Task: estimate the DFT (PBEsol) result for n = 2 Ruddlesden–Popper Ti2Sr3O7.
Answer: lattice constant c 20.222 Å
As measured, Ti2Sr3O7 (I4/mmm) has a = 3.899, c = 20.315 Å (295 K, powder XRD).